DFT results

Compound & Space group & Case & measured & Theory & Remark & Volume [Å³/atom] \\
\hline
Te-I & - & -0.5% strain applied along the [1-100] axis & unstrained Te (P3121): volume = 33.94 Å³/atom (diffraction) & r2SCAN+D4 & - & 34.5 \\
ordered W$_{0.5}$Mo$_{0.5}$N & P-3m1 & biaxial ε$_{∥}$ = +2%, (0001) plane & - & PET-OMat-S (machine-learned potential) & - & 10.4 \\
L21 MnNi$_{2}$Si & - & - & - & DFT-PBEsol & - & 11.1 \\
Pd2InAl3 & Fmm2 & - & - & PET-OMat-S (machine-learned potential) & - & 17.6 \\
Pb$_{5}$C$_{4}$Ge & R3m & - & - & PET-MAD-S 1.6 (machine-learned potential) & - & 21.2 \\
SrGd$_{2}$O$_{4}$ & Pnma & - & volume = 15.12 Å³/atom (diffraction) & PBE+U & - & 15.6 \\
FeSe & P6$_{3}$/mmc & - & volume = 17.06 Å³/atom (diffraction) & DFT-PBE & - & 15.9 \\
TiRuP & P-62m & - & - & MACE-MPA-0 (machine-learned potential) & - & 13.8 \\
ZnCdGeSiO6 & R3 & - & - & DFT (r2SCAN) & - & 10.2 \\
CaPb$_{2}$TeO$_{6}$ & Fm-3m & - & - & DFT (r2SCAN) & - & 14.1 \\
Ba$_{5}$Bi$_{3}$ & P6$_{3}$/mcm & +1% strain applied along the [1-100] axis & - & PET-OMat-S (machine-learned potential) & - & 46.8 \\
PbSiC2 & P63mc & - & - & DFT-PBE & - & 14.4 \\
Ga$_{6}$PAs$_{5}$ & Cm & - & - & PET-MAD-S 1.6 (machine-learned potential) & - & 22.4 \\
W$_{4}$Pt$_{3}$ & I4mm & - & - & EAM (force field) & doubtful: it relaxed to a cell whose proportions differ from the given one's by over 8% & 16.5 \\
L11 PdPt & R-3m & - & - & EAM (force field) & - & 14.7 \\
jadeite (NaAlSi$_{2}$O$_{6}$) & - & - & volume = 10.03 Å³/atom (96 K, diffraction) & DFT-PBE & - & 10.4 \\
In5AlSb6 & Cm & - & - & BLYP & - & 38.1 \\
NaCo3C & Amm2 & - & - & DFT-PBE & - & 11.1 \\
GeSiO4 & I-4 & +2.25% biaxial strain in the (001) plane & - & PET-MAD-S 1.6 (machine-learned potential) & - & 15.8 \\
GeSi$_{5}$ & I-4m2 & biaxial ε$_{∥}$ = -1.5%, (001) plane & - & DFT (r2SCAN) & - & 20.1 \\
zincite (ZnO) & - & - & volume = 11.90 Å³/atom (293 K, diffraction) & DFT-PBEsol & - & 11.8 \\
Zn$_{3}$HgSSe$_{2}$Te & Pm & - & - & DFT-PBE & - & 25.8 \\
ordered InAs$_{0.6}$Sb$_{0.4}$ & I-4m2 & biaxial ε$_{∥}$ = -0.8%, (001) plane & - & MACE-MPA-0 (machine-learned potential) & - & 32.0 \\
Ti2W2AlC3 & P3m1 & - & - & DFT (r2SCAN) & - & 11.9 \\
WP & P6$_{3}$mc & - & WP (Pnma): volume = 14.39 Å³/atom (diffraction) & DFT-PBE & - & 16.4 \\
WSiC$_{2}$ & P6$_{3}$mc & biaxial ε$_{∥}$ = -2%, (0001) plane & - & DFT-PBEsol & - & 11.2 \\
ZnSiN$_{2}$ & R3m & biaxial ε$_{∥}$ = -1%, (0001) plane & - & CHGNet 0.3.0 (machine-learned potential) & - & 10.6 \\
InGa$_{2}$AlP$_{4}$ & Cm & - & - & GFN1-xTB (tight binding) & - & 22.9 \\
Ni$_{3}$Cu$_{3}$Sn$_{2}$ & Pm & -1% strain applied along the [001] axis & - & MACE-MPA-0 (machine-learned potential) & - & 13.5 \\
altaite (PbTe) & - & -1.2% strain applied along the [001] axis & unstrained PbTe (Fm-3m): volume = 33.73 Å³/atom (diffraction) & GFN1-xTB (tight binding) & - & 29.8 \\
zinc-blende CdTe & - & -1% strain applied along the [001] axis & unstrained CdTe (F-43m): volume = 34.01 Å³/atom (diffraction) & PET-OMAD-S (machine-learned potential) & - & 34.2 \\
Ca$_{2}$PbSnF$_{8}$ & P4mm & - & - & PET-MAD-S 1.6+D3(BJ) (machine-learned potential) & - & 14.9 \\